{"compound": "V4Ga2CN", "space_group": "P-3m1", "method": "r2SCAN meta-GGA", "net magnetization [μB/atom]": 0.00}
{"compound": "Eu2GaSi", "space_group": "Amm2", "method": "r2SCAN+rVV10", "theoretical density [g/cm3]": 6.41, "formation energy ΔEcp relative to the most competing phases [meV atom⁻¹]": 11, "atomization energy per atom [eV/atom]": 3.79, "DOS at the Fermi level [per eV per atom]": 0.93}
{"compound": "ilmenite-type MgO3Sn", "method": "G₀W₀@r2SCAN, before the exciton", "computed fundamental gap from G0W0 without electron–hole interaction [eV]": 5.38}
{"compound": "SrPdTeO6", "space_group": "P312", "system": "Te on Pd's site", "method": "r2SCAN, against HSE06's band edges", "donor transition level below the conduction band minimum [eV]": 0.99, "deepest defect level measured from the nearest band edge [eV]": 0.99}
{"compound": "monoclinic InSeTe2", "space_group": "P21/m", "method": "r2SCAN+rVV10", "theoretical density [g/cm3]": 6.24, "formation energy ΔEcp relative to the most competing phases [meV atom⁻¹]": 84, "atomization energy per atom [eV/atom]": 2.86, "DOS at the Fermi level [per eV per atom]": 0.18}
{"compound": "tetragonal Ca3O7Ru2", "space_group": "I4/mmm", "measured": "Ca3O7Ru2 (orthorhombic bilayer Ruddlesden-Popper, Cmc21): ordered moment = 1.95 μB (single crystal, for Ru, vibrating sample magnetometry)", "method": "r2SCAN meta-GGA", "remark": "the magnetic order is undecided", "largest atomic magnetic moment [μ_B]": 1.11, "Js [T]": 0.32, "modulus of the electron spin polarization P(EF) [%]": 86, "lowest energy among non-FM spin configurations, referenced to FM [meV per magnetic atom]": 0.0}
{"compound": "Hf5Se4", "space_group": "I4/m", "system": "(110) surface", "method": "r2SCAN meta-GGA", "vacuum work function [eV]": 3.43}
{"compound": "kesterite AgCuSe4SnZn", "measured": "AgCuSe4SnZn (alloy, I-4): band gap = 1.12 eV (film)", "method": "HSE06 hybrid DFT", "computed Eg [eV]": 0.97}
{"compound": "orthorhombic N4Y3Zr", "space_group": "Cmmm", "method": "r2SCAN meta-GGA", "compression modulus [GPa]": 193}
{"compound": "monoclinic C4NiTi6", "space_group": "C2/m", "method": "r2SCAN meta-GGA", "remark": "the magnetic order is undecided", "net magnetization [μB/atom]": 0.00}
{"compound": "monoclinic La16Mo7O48Se", "space_group": "Cm", "method": "HSE06 hybrid DFT", "computed Eg [eV]": 4.97}
{"compound": "L12 AlCu3", "system": "B at an interstitial site (B(i))", "method": "r2SCAN meta-GGA", "relaxation volume of one B interstitial [Å3]": 9.6, "change in total magnetic moment of the cell on adding one B atom [μ_B]": 0.00}
{"compound": "triclinic CuNi2O4", "space_group": "P-1", "system": "neutral O monovacancy (V(O)), O-rich limit", "method": "r2SCAN meta-GGA", "ΔEf [eV]": 2.07}
{"compound": "triclinic Cu3Nb2O8", "space_group": "P-1", "method": "DFT (PBEsol)", "theoretical density [g/cm3]": 5.64, "formation energy ΔEcp relative to the most competing phases [meV atom⁻¹]": 65}
{"compound": "YCu2Al5", "space_group": "Immm", "method": "r2SCAN meta-GGA", "compression modulus [GPa]": 102}
{"compound": "In4SnS8", "space_group": "R3m", "method": "r2SCAN+rVV10", "heat of formation [eV/atom]": -0.70}
{"compound": "Ba2MnTe3", "space_group": "Pnma", "system": "(111) surface", "method": "r2SCAN meta-GGA", "surface energy per unit area [J/m2]": 0.45}
{"compound": "hexagonal AgLuSn", "space_group": "P-62m", "method": "r2SCAN meta-GGA", "compression modulus [GPa]": 84}
{"compound": "orthorhombic Hf3OZn(150) surface", "space_group": "Cmcm", "method": "r2SCAN meta-GGA", "vacuum work function [eV]": 3.74}
{"compound": "orthorhombic AuRb3Sn4", "space_group": "Pmmn", "method": "an optimally tuned hybrid (PBE-based)", "tuned short-range Hartree–Fock exchange fraction [%]": 27.1, "position variance ⟨r²⟩ − ⟨r⟩² of the tuning Wannier function [Å²]": 6.93}
{"compound": "tetragonal BeIn2Te4", "space_group": "I-4", "method": "r2SCAN+rVV10", "compression modulus [GPa]": 34}
{"compound": "tetragonal B2BeCo5Ti2", "space_group": "P4/mbm", "method": "r2SCAN meta-GGA", "compression modulus [GPa]": 220}
{"compound": "tetragonal BeO4Zn3(110) surface", "space_group": "I-42m", "method": "HSE06, as a correction to r2SCAN+rVV10", "ionization energy I from DFT-HSE06 [eV]": 7.15, "HSE06 electron affinity of the most stable surface [eV]": 3.75}
{"compound": "orthorhombic In2O5Ti", "space_group": "Pnma", "system": "Mn at the In position (Mn(In))", "method": "r2SCAN, against HSE06's band edges", "donor transition level below the conduction band minimum [eV]": 1.48, "acceptor ionization energy [eV]": 2.96, "deepest defect level measured from the nearest band edge [eV]": 1.48}
{"compound": "monoclinic HgN3(11-1) surface", "space_group": "P21/c", "method": "r2SCAN+rVV10", "surface energy per unit area [J/m2]": 0.24}
{"compound": "BiTeSe4", "space_group": "P2/m", "method": "optB86b-vdW", "sliding energy barrier [meV/Å^2]": 1.53, "interlayer sliding barrier (at the harder gap if there are two) [meV/Å^2]": 1.53}
{"compound": "tetragonal Se2Ta5", "space_group": "I4/mmm", "method": "rev-vdW-DF2", "average volume per atom [Å^3/atom]": 18.8}
{"compound": "rhombohedral HgOTl2", "space_group": "R3m", "method": "HSE06 hybrid DFT", "computed lowest direct bandgap [eV]": 1.03}
{"compound": "rhombohedral CHf2(10-14) surface", "space_group": "R-3m", "method": "r2SCAN meta-GGA", "vacuum work function [eV]": 3.72}
{"compound": "monoclinic InLa7N16O8Ta8(001) surface", "space_group": "Cm", "method": "r2SCAN meta-GGA", "remark": "may be polar", "surface energy per unit area [J/m2]": 1.56}
{"compound": "D022 Al3Hf(101) surface", "space_group": "I4/mmm", "method": "r2SCAN meta-GGA", "surface energy per unit area [J/m2]": 1.74}
{"compound": "Fe3Ni3Pt2", "space_group": "Fmmm", "method": "r2SCAN meta-GGA", "modulus of rigidity (G) [GPa]": 97, "Young's modulus of elasticity [GPa]": 252}